According to PBEsol, PZT 50/50 (Pb2ZrTiO6) (Pmm2, no. 25) (biaxially strained by -0.5% in the (001) plane) has a softest optical mode frequency at q = 0 (negative if unstable) of 41.49 cm^-1.
At the rSCAN level, rock-salt NaF (Fm-3m) shows a cell volume per atom of 12.1 A^3/atom. In experiments on it, the volume is 12.44 Å³/atom (303 K, diffraction).